First-principles data

Calculations on rhombohedral LaF<sub>3</sub> (lanthanum fluoride) (No. 167) with DFT-HSE06 yield a computed smallest direct gap of 8.83 eV. Experiment gives LaF3 (P-3c1) an optical gap of 10.1 eV (295 K, synchrotron VUV absorption edge).
With r2SCAN+D4, we obtain for tetragonal bismuth oxyiodide (No. 129) a magnetization M of 0.00 μB/atom.
With DFT-r2SCAN, we obtain for orthorhombic RbCoO<sub>2</sub> (No. 64) a maximum magnetic moment on an individual atom of 2.59 μ_B, a magnetisation μ<sub>0M</sub> of 0.00 T and an energy advantage of parallel spin alignment over the best alternative arrangement of -190 meV per magnetic atom.
Calculations on cubic Mn<sub>4</sub>Ni<sub>3</sub>CuP<sub>4</sub> (No. 215) with DFT-r2SCAN yield a magnetization M of 1.42 μB/atom.
Calculations on CsCl-type ammonium fluoride with derived from diffusion Monte Carlo on cohesion (with LDA's fixed nodes, against r2SCAN+rVV10) yield a DMC lowering of the cohesive energy of 0.03 eV per atom.
With DFT-PBE, we obtain for hexagonal NbFeB (No. 189) a G-modulus of 162.3 GPa and a modulus of elasticity in tension of 403 GPa.
With r2SCAN+rVV10, we obtain for trigonal Pb<sub>3</sub>Be<sub>3</sub>(TeO<sub>6</sub>)(PO<sub>4</sub>)<sub>2</sub> (No. 150) a magnetization M of 0.00 μB/atom.
With DFT-r2SCAN, we obtain for tetragonal Fe<sub>7</sub>As (No. 139) a ΔE<sub>f</sub> of -0.02 eV per atom.
With derived from G0W0@HSE06, we obtain for trigonal Cs<sub>2</sub>PtC<sub>2</sub> (No. 164) (start: HSE06) a one-shot GW bandgap correction ΔE<sub>g</sub> on top of HSE06 of 0.62 eV.
Calculations on CeRu2Al2 (P-3m1) with DFT-r2SCAN yield a ΔE<sub>f</sub> of -0.43 eV per atom.
Calculations on monoclinic Tl<sub>2</sub>PtI<sub>6</sub> (No. 14) with DFT-PBE yield a magnetization M of 0.00 μB/atom.
Calculations on monoclinic Y<sub>4</sub>Mn<sub>5</sub>Al<sub>3</sub> (No. 12) with r2SCAN+rVV10 yield a ΔE<sub>f</sub> of -0.30 eV per atom.
Calculations on monoclinic NaLiCu<sub>2</sub>O<sub>4</sub> (No. 8) with DFT-r2SCAN yield a magnetization M of 0.00 μB/atom.
With DFT-r2SCAN, we obtain for Li4Fe3VO8 (R-3m) (element: Fe) a maximum isomer shift difference Δδ between ⁵⁷Fe sites of 0.01 mm/s and a ⁵⁷Fe quadrupole splitting of 0.31 mm/s.
With DFT-r2SCAN, we obtain for tetragonal LaTa<sub>2</sub>O<sub>5</sub>N (No. 123) a theoretical density of 7.88 g/cm3, a signed distance to the hull of all other phases (positive above) of 104 meV atom⁻¹ and a cohesion energy of 7.28 eV per atom.
Calculations on hexagonal AgO (silver(II) oxide) (No. 194) with DFT-PBE yield a magnetization M of 0.00 μB/atom.